Calculated properties

Ga2CuRh4Y [P4/mmm]; HISS+SOC; computed band gap 0.00 eV
CdAg2SiSe3Te [Cm], +3% biaxial strain in the (100) plane, other dimensions held; r2SCAN meta-GGA; min. optical phonon freq. at Γ (imag. as negative) 30.57 cm-1
Mg2SiTe3Se [Cm]; DFT (PBEsol); conduction-band effective mass 0.63 m_e
ordered GaSe0.75S1.25 [P1], -1.2% biaxial strain in the (001) plane; r2SCAN meta-GGA; longest Ga bond length in the first coordination shell 2.466 angstrom; ε_zz (z normal to the (001) plane) 1.521 %
Pt3Au6ZnHg2 [Cmm2], +2% biaxial strain in the (100) plane; HSEsol; computed band gap 0.00 eV
HgCa2O3 [R-3m]; DFT (PBEsol); min. optical phonon freq. at Γ (imag. as negative) 94.28 cm-1; direction-averaged optical dielectric constant 4.308; lattice thermal conductivity at 300 K, averaged over x, y and z 8.456 W/(m K); lattice thermal conductivity perpendicular to the c axis at 300 K 8.018 W/(m K); c-axis lattice thermal conductivity at 300 K 9.332 W/(m K); mean phonon thermal conductivity κ_ph at 300 K, excluding phonon-isotope scattering 8.564 W/(m K)
Hg5Cd2Te7 [R3m]; r2SCAN meta-GGA; computed band gap 0.00 eV
YZr2Rh3 [P4/mmm]; r2SCAN meta-GGA; average volume per atom 18.6 Å^3/atom
SrSiAs2 [I-42d]; HSE06 hybrid DFT; crystallographic density D_x 4.341 g/cc; average nearest-neighbour interatomic distance 2.543 angstrom; cell parameter a 7.084 angstrom; lattice parameter c 8.096 angstrom; average distance from the Sr site to its 4 nearest neighbors 3.140 angstrom
In2PdPtTi2 [P-6m2]; vdW-DF; average volume per atom 18.6 Å^3/atom
Al5Rh3Cu2 [P4/mmm]; HSE06 hybrid DFT; density of states N(E) averaged over approximately E_F ± 0.2 eV 0.221 states/eV per atom
La3PSeS [C2]; r2SCAN meta-GGA; average volume per atom 27.3 Å^3/atom
Pd5Sn [C2/m], -1.5% biaxial strain in the (010) plane; HSE12s; average volume per atom 15.4 Å^3/atom
ordered HgSi0.5Ge0.5Se [Pc]; r2SCAN meta-GGA (remark: doubtful: it relaxed to a cell whose proportions differ from the given one's by over 8%); conduction-band effective mass 0.28 m_e
chalcopyrite copper indium ditelluride, +1.8% shear strain between [110] and [001]; AK13; computed lowest direct bandgap 0.703 eV; vs experiment: unstrained CuInTe2 (I-42d): band gap 0.95 eV
Co2CeMgP2 [P-3m1]; SevenNet-l3i5 (machine-learned potential); min. optical phonon freq. at Γ (imag. as negative) 99.04 cm-1
Ga3BP4 [P-4m2]; DFT (PBEsol); computed lowest direct bandgap 0.542 eV
NiV [P21/m], -0.8% uniaxial strain along [010]; DFT (PBEsol); average volume per atom 11.4 Å^3/atom
AgHg2ScSe3S [Cm]; r2SCAN+rVV10; formation energy from the elements -0.68 eV atom⁻¹
Mo2Ru3Nb4 [P-3m1]; LAK; computed band gap 0.00 eV
AuSr2As [R-3m]; DFT (PBEsol); formation energy from the elements -0.85 eV atom⁻¹
PbSr4O5 [I4]; RS-DDH; computed lowest direct bandgap 4.776 eV
NiPd3Fe2 [C2/m]; EAM (force field); average volume per atom 13.3 Å^3/atom
vanadium(V) sulfide [P21/m]; PET-MAD-S 1.6+D3(BJ) (machine-learned potential); Voigt–Reuss–Hill shear modulus 20.97 GPa; Young's modulus (Voigt–Reuss–Hill average) 53.77 GPa; Poisson's ratio (Hill) 0.282
Mo3HfS5Te3 [P3m1]; r2SCAN meta-GGA; total magnetic moment per atom 0.06 μB/atom
SnMg4Se5 [Immm]; PET-OMAD-S (machine-learned potential); bulk elastic modulus 58 GPa
Sr2MnO3 [Immm], +1% uniaxial strain along [010]; r2SCAN meta-GGA; min. optical phonon freq. at Γ (imag. as negative) 124.1 cm-1
Mg3Hf3Cu3Zn2In [Imm2]; DFT (PBEsol); computed band gap 0.00 eV
TaSiC2 [Pmn21]; MACE-MPA-0 (machine-learned potential); bulk elastic modulus 146 GPa
Ga2CuAgO4 [P-6m2]; RS-DDH; computed lowest direct bandgap 3.252 eV
Zr4Zn3In [P4/mmm]; SevenNet-0 (machine-learned potential) (remark: without LO-TO splitting); maximum zone-center phonon frequency (no LO-TO splitting) 189 cm-1
ZrVCr4 [F-43m]; WC; density of states N(E) averaged over approximately E_F ± 0.4 eV 0.908 states/eV per atom